Simulation summary

We ran LAK on Y3Al3In2N8 [P2/m] (using the Y3Sc3In2N8 cell parameters) and found that its computed energy gap is 2.30 eV.

We ran hybrid DFT (HSE06) on In2HfC [P6_3/mmc] and found that its computed energy gap is 0.00 eV.

We ran DFT (PBEsol) on CdMg3Zn4Se8 [P3m1] (remark: doubtful) and found that its ε_∞ (isotropic average) is 6.364 and its polarization-averaged long-wavelength refractive index is 2.523.

We ran DFT (PBEsol) on Fe3Ir [P4/mmm] (+1.2% equibiaxial strain in (001)) and found that its cell volume per atom is 12.4 A^3/atom.

We ran DFT (r2SCAN) on Nb2MoWPt2Al10 [Fmm2] and found that its D(E) averaged from about 0.4 eV below to about 0.4 eV above E_F is 0.415 states/eV per atom.

We ran DFT (PBEsol) on Co7PdNi2 [P3m1] and found that its cell volume per atom is 10.9 A^3/atom.

We ran MACE-MPA-0 (machine-learned potential) on Mg3HfRh8 [P3m1] and found that its cell volume per atom is 16.1 A^3/atom.

We ran DFT (PBEsol) on FePt2B [Pnma] and found that its cell volume per atom is 12.1 A^3/atom.

We ran DFT (PBEsol) on Al2SeS [P2/m] (remark: without LO-TO splitting) and found that its maximum zone-center phonon frequency (no LO-TO splitting) is 469 cm⁻¹.

When Ca3Ag2Ga [P4/mmm] (-1% biaxial strain in the (100) plane) is calculated with PET-MAD-S 1.6 (machine-learned potential), the cell volume per atom is 24.5 A^3/atom.

When Mn2Zr2CSn2 [I4/mmm] is calculated with DFT (r2SCAN) (remark: doubtful), the lowest optical phonon frequency at Γ (imaginary shown as negative) is 84.35 cm⁻¹.

When Sn2Ge3Te5 [R-3m] is calculated with PET-OMat-S (machine-learned potential), the compression modulus is 41 GPa.

When Pb2SnS3 [Immm] (Immm starting geometry) is calculated with SOGGA, the G_H is 33.22 GPa, the Young's modulus (Voigt–Reuss–Hill average) is 84.58 GPa, the ν (Hill average) is 0.273, the isotropic aggregate V_P is 3.877 km/s, the transverse wave speed c_T in a polycrystalline solid is 2.166 km/s and the Debye temperature from elastic wave velocities is 246.9 K.

We ran DD-RSH-CAM on rhombohedral HoOF and found that its net spin moment is 1.33 μ_B/atom.

When Ag2Cr3TaS8 [R-3m] (spin-parallel state) is calculated with PBEsol+SOC, the maximum site-projected spin moment is 2.804 μB and the maximum absolute m_orb over all atomic sites is 0.029 μB.

When Sn2CdO3 [Pmn21] is calculated with DFT-LDA, the electron band mass is 0.33 mₑ.

We ran DFT (r2SCAN) on Y2CuGe6 [Amm2] and found that its lattice parameter a is 4.091 Å, its b-axis lattice constant is 4.003 Å, its cell length c is 21.33 Å, its theoretical density is 6.436 g/cc and its average nearest-neighbor distance is 2.545 Å. In experiments on Y2CuGe6 (Amm2), a = 4.107, b = 3.995, c = 20.937 Å (polycrystal, powder X-ray diffraction, on the paper's own axes).

When In4SnSe8 [R3m] (uniaxial [1-100] strain of +3%) is calculated with DFT (r2SCAN), the strain-induced change in total energy is 2.478 meV per atom and the tension-positive uniaxial stress is 0.950 GPa.

We ran MS0 on Ni4AgSe8 [F-43m] (+0.8% uniaxial strain along [111]) and found that its D(E) averaged from about 0.4 eV below to about 0.4 eV above E_F is 0.519 states/eV per atom.

When NaF5 [I41/amd] (at 10 GPa) is calculated with DFT (r2SCAN), the threshold energy for strong absorption (10 per micrometer) is 1.229 eV, the reflectance (589 nm) is 78.46 %, the real part of the complex refractive index at 589 nm is 0.754, the imaginary refractive index (589 nm) is 3.305, the real part of the complex refractive index at 193 nm is 0.610 and the imaginary refractive index (193 nm) is 0.150.

When UPd4Al [F-43m] is calculated with DFT (r2SCAN) (remark: doubtful: a missing or small moment may come from starting with too little spin, or none), the D(E) averaged from about 0.2 eV below to about 0.2 eV above E_F is 1.836 states/eV per atom.

When GeSi6C [Amm2] is calculated with SCAN (remark: doubtful: it includes the strain energy of another functional's geometry), the enthalpy of formation is 0.24 eV/atom.

When MgNb2Pt4Zn [R-3m] is calculated with PET-OMat-S (machine-learned potential) (remark: without LO-TO splitting), the maximum zone-center phonon frequency (no LO-TO splitting) is 326 cm⁻¹.

We ran WC on B2 IrAl [Pm-3m] (uniaxial [001] strain of +1.5%) (remark: doubtful) and found that its Fermi velocity averaged over the Fermi surface is 4.104 10⁵ m/s.